Compound & Symmetry & Case & experimental value & Functional & Remark & Calculated direct band gap [eV] \\
\hline
TiGe3O8 & C2/m & +2% biaxial strain in the (010) plane, other dimensions held & - & PBEsol & - & 1.897 \\
B$_{2}$NP & Cm, #8 & (001) plane strained biaxially by -1.5% & - & HSE06@PBE & - & 2.001 \\
ordered Cd$_{0.25}$Zn$_{0.75}$O & Cm, #8 & - & Cd0.25Zn0.75O (alloy, P63mc): band gap = 2.46 eV (film, near-band-edge luminescence) & HSE06@PBE & - & 1.926 \\
GeO$_{6}$Si$_{2}$ & C2, #5 & - & - & PBEsol & - & 4.699 \\
hawleyite (cadmium sulfide) & - & - & band gap = 2.42 eV (sphalerite, 298 K) & PBE & - & 1.033 \\
GeN$_{4}$Si$_{2}$ & P2$_{1}$/m, #11 & - & - & GFN1-xTB (tight binding) & - & 3.884 \\
8H-zinc sulfide & - & - & band gap = 3.83 eV (8H) & SCAN & - & 2.682 \\
alpha-quartz germanium dioxide & P3$_{2}$21, #154 & (0001) plane strained biaxially by -1.2% & unstrained GeO2 (hexagonal, quartz type, P3121): band gap = 6.6 eV & HSE06@PBE & - & 5.149 \\
antifluorite lithium sulfide & - & +3.6% equibiaxial strain in (110), other strain components zero & - & PBE0@PBE & - & 5.488 \\
alpha-CsSnI3 & Pm-3m & +1% uniaxial strain along [001] & - & HSE06 & - & 0.832 \\
SbScSe$_{2}$Te & R3m, #160 & - & - & LDA & - & 0.639 \\
GaInO$_{3}$ & R-3, #148 & +1.6% equibiaxial strain in (0001), other strain components zero & unstrained GaInO3 (β-Ga2O3 type, C2/m): band gap = 3.3 eV (approximate) & PBEsol & - & 1.635 \\
ordered AgCl$_{0.5}$I$_{0.5}$ & P4mm, #99 & - & - & GW (G0W0 from PBEsol) & - & 2.309 \\
zincblende Si$_{0.5}$Ge$_{0.5}$ & - & (001) plane strained biaxially by -0.75% & - & GW (G0W0 from PBE) & - & 2.540 \\
AlBN2 & Amm2 & at 4 GPa & - & PBE+D3 & - & 2.936 \\
mercuric chloride (HgCl$_{2}$) & - & free-standing 2D crystal & - & PBE0@PBE & - & 4.618 \\
BeHgZn2Te4 & Pm & +4.5% biaxial strain in the (001) plane & - & HSE06@PBE & - & 1.295 \\
Ge3SiO8 & Cmmm & +1.5% biaxial strain in the (100) plane & - & r2SCAN & - & 2.707 \\
AlGa$_{2}$Sb$_{3}$ & I-4m2, #119 & shear strain of +0.75% between the [110] and [001] directions & - & HSE06@PBE & - & 0.699 \\
Au$_{2}$GeK$_{2}$Se$_{4}$ & Fddd, #70 & - & - & HSEsol & - & 2.082 \\
ordered Hf$_{0.5}$Ti$_{0.5}$O$_{2}$ & I4$_{1}$md, #109 & +2.25% equibiaxial strain in (001), other strain components zero & - & PBEsol & - & 2.530 \\
bismuth oxyselenide (Bi$_{2}$O$_{2}$Se) & I4/mmm, #139 & (110) plane strained biaxially by +1.6% & - & PBE & - & 1.343 \\
HfSSe & P3m1 & -3.6% biaxial strain in the (0001) plane, other dimensions held & - & HSE06 & doubtful: the step to a band edge, which was taken from another method's bands, may not hold here & 1.804 \\
TaSbO5 & Pm & - & - & r2SCAN & - & 2.551 \\
lutetium niobate (LuNbO$_{4}$) & P2/c, #13 & (001) plane strained biaxially by -0.75% & - & HSE06@PBE & - & 5.683 \\
AlGaMg$_{3}$O$_{6}$ & R3m, #160 & - & - & PBE0 & - & 5.562 \\
GeSi$_{11}$ & Cm, #8 & - & - & GW (G0W0 from PBEsol) & - & 1.075 \\
LuAlO3 & R3c & on the lattice of InAlO3 & - & BLYP & - & 5.574 \\
Zr2HfO6 & I4/mmm & at 3 GPa & - & vdW-DF-cx & - & 3.575 \\
anti-K2NiF4-type Ca$_{4}$OSb$_{2}$ & - & -3% equibiaxial strain in (001), other strain components zero & - & PBE0@PBE & - & 2.551 \\
CsLiSnN2 & P-4m2 & +0.5% biaxial strain in the (001) plane & - & GW (G0W0 from PBE) & - & 1.367 \\
HfWO5 & Pmma & - & - & WC & doubtful: the gap is so narrow that the bands may be crossed or inverted & 0.097 \\